First-principles data

When the point defect K(Na) in rhombohedral ordered Na₀.₅Li₀.₅Ta₀.₅Nb₀.₅O₃ (space group R3) (1 in 4) is calculated with GGA-PBE, the length of lattice vector a is 5.447 Å, the c-axis length is 13.97 Å, the average of the 6 shortest interatomic distances from the doping site is 2.627 Å and the relative change in mean atomic volume is 2.381 %. We ran r²SCAN on the point defect Cd(Al) in Ta₃AlC₂ MAX phase (16.7% Cd) and found that its length of lattice vector a is 3.099 Å, its c-axis length is 19.31 Å, its average of the 12 shortest interatomic distances from the doping site is 3.015 Å and its relative change in mean atomic volume is 1.097 %. When the point defect Co(Pd) (next to 4 Ni and 8 Pd) in monoclinic Pd₃Ni₅ (space group Pm) (16.7% Co) is calculated with GGA-PBEsol, the length of lattice vector a is 4.428 Å, the b is 2.592 Å, the c-axis length is 8.309 Å, the average of the 12 shortest interatomic distances from the doping site is 2.595 Å and the relative change in mean atomic volume is -2.362 %. When tetragonal ordered Zn₂Sn₀.₅Si₀.₅O₄ (space group I4̄) is calculated with GGA-PBEsol, the length of lattice vector a is 7.163 Å and the c-axis length is 6.751 Å. We ran GGA-PBE on the point defect Ca(Sc) (site 2 of 2) in monoclinic ordered Sc₀.₂₅Al₀.₇₅N (space group Cm) (1 in 4) and found that its length of lattice vector a is 21.28 Å, its b is 3.237 Å, its c-axis length is 5.645 Å, its average of the 4 shortest interatomic distances from the doping site is 2.215 Å and its relative change in mean atomic volume is 1.554 %. When beta-magnesium orthosilicate is calculated with GGA-PBEsol, the length of lattice vector a is 5.713 Å, the b is 11.46 Å and the c-axis length is 8.261 Å. Experiment gives it a = 5.698, b = 11.462, c = 8.257 Å (single crystal, single-crystal diffraction at zero pressure, on the paper's own axes). We ran GGA-PBEsol on PbSbAsO6 (space group P312) and found that its length of lattice vector a is 5.137 Å, its c-axis length is 5.410 Å, its density is 6.713 g/cm3, its average nearest-neighbor distance ⟨dNN⟩ is 1.957 Å and its minimum distance between any two atoms is 1.866 Å. We ran DFT-LDA on the point defect Pb(Sb) in tetragonal La₂Sb (space group I4/mmm) (1 in 10) and found that its length of lattice vector a is 4.531 Å, its c-axis length is 17.95 Å, its average of the 9 shortest interatomic distances from the doping site is 3.337 Å and its relative change in mean atomic volume is 0.501 %. When In substituting for Mo (site 1 of 4) in MoSSe (space group P3m1) (1 in 12) is calculated with PBE+D3(BJ), the length of lattice vector a is 3.238 Å, the c-axis length is 24.83 Å, the average of the 6 shortest interatomic distances from the doping site is 2.720 Å and the relative change in mean atomic volume is 1.892 %. We ran GGA-PBE on 15R-silicon carbide and found that its length of lattice vector a is 3.094 Å and its c-axis length is 37.97 Å. In experiments on it, a = 3.07 Å (15R, 298 K). We ran GGA-PBEsol on a (112̄0) surface slab of titanium monoxide (about 8 Å thick) and found that its length of lattice vector a is 2.796 Å, its b is 4.833 Å, its average nearest-neighbor distance ⟨dNN⟩ is 2.068 Å and its thickness excluding van der Waals radii is 6.807 Å. When the point defect Bi(Se) (next to 3 Mo) in hexagonal NbMoSe₄ (space group P6̄m2) (6.25% Bi) is calculated with r2SCAN+D3(BJ), the length of lattice vector a is 3.398 Å, the c-axis length is 12.88 Å, the average of the 3 shortest interatomic distances from the doping site is 2.872 Å and the relative change in mean atomic volume is 1.109 %. When 2H-WSSe (space group P6₃mc) is calculated with PBE+D3(BJ), the length of lattice vector a is 3.216 Å and the c-axis length is 12.44 Å. We ran GGA-PBEsol on tetragonal TiCd (space group P4/nmm) and found that its length of lattice vector a is 2.864 Å and its c-axis length is 8.865 Å. Experiment gives it a = 2.904, c = 8.954 Å (X-ray powder photographs). When a vanadium atom occupying a Cr lattice site in trigonal HfZrCrN₃ (space group P3m1) (1 in 6) is calculated with GGA-PBE, the length of lattice vector a is 3.183 Å, the c-axis length is 7.456 Å, the average of the 6 shortest interatomic distances from the doping site is 2.163 Å and the relative change in mean atomic volume is 0.396 %. We ran r²SCAN on tetragonal ordered InP₀.₂As₀.₈ (space group I4̄m2) and found that its length of lattice vector a is 4.294 Å, its c-axis length is 30.29 Å, its density is 5.379 g/cm3, its average nearest-neighbor distance ⟨dNN⟩ is 2.622 Å and its minimum distance between any two atoms is 2.583 Å. We ran GGA-PBEsol on the point defect Cd(Al) (next to 1 Ag and 4 Al) in orthorhombic La₂AuAgAl₆ (space group Cmm2) (1 in 18) and found that its length of lattice vector a is 6.145 Å, its b is 6.150 Å, its c-axis length is 10.96 Å, its average of the 5 shortest interatomic distances from the doping site is 2.722 Å and its relative change in mean atomic volume is 0.924 %. When cubic tungsten trisulfide (space group Pm3̄m) is calculated with r²SCAN, the length of lattice vector a is 4.661 Å, the density is 4.591 g/cm3, the average nearest-neighbor distance ⟨dNN⟩ is 2.331 Å and the S–neighbour distance averaged over the 2 closest atoms is 2.331 Å. When Sb substituting for Pb (site 3 of 3) in Pb3ZrTi2O9 (space group P4mm) (1 in 6) is calculated with GGA-PBE, the length of lattice vector a is 3.948 Å, the c-axis length is 13.70 Å, the average of the 4 shortest interatomic distances from the doping site is 2.202 Å and the relative change in mean atomic volume is -1.102 %. We ran GGA-PBE on the point defect Mg(Ga) in rhombohedral GaAlO₃ (space group R3c) (1 in 8) and found that its length of lattice vector a is 4.941 Å, its c-axis length is 13.37 Å, its average of the 6 shortest interatomic distances from the doping site is 2.083 Å and its relative change in mean atomic volume is 0.355 %. We ran GGA-PBEsol on a (10-10) film of Al6C3SeS2 (about 10 Å thick ({11-20} on the underlying hexagonal axes)) and found that its length of lattice vector a is 5.987 Å, its b is 6.114 Å, its average nearest-neighbor distance ⟨dNN⟩ is 2.013 Å and its thickness excluding van der Waals radii is 9.195 Å. When the point defect Sc(Y) (site 1 of 2) in monoclinic ordered YTa₀.₅Nb₀.₅O₄ (space group C2) (1 in 4) is calculated with GGA-PBEsol, the length of lattice vector a is 6.910 Å, the b is 10.79 Å, the c-axis length is 5.022 Å, the average of the 8 shortest interatomic distances from the doping site is 2.260 Å and the relative change in mean atomic volume is -2.580 %. We ran GGA-PBEsol on monoclinic ordered Ta₀.₅Nb₀.₅P (space group Pc) and found that its length of lattice vector a is 4.688 Å, its b is 4.688 Å, its c-axis length is 6.111 Å, its density is 8.993 g/cm3, its average nearest-neighbor distance ⟨dNN⟩ is 2.513 Å and its conventional-cell β is 112.6 °. When VS2 (space group P-3m1) is calculated with PBE+D3(BJ), the length of lattice vector a is 3.138 Å and the c-axis length is 5.607 Å. Experiment gives it a = 3.231, c = 5.709 Å (powder, 5 K, synchrotron X-ray diffraction).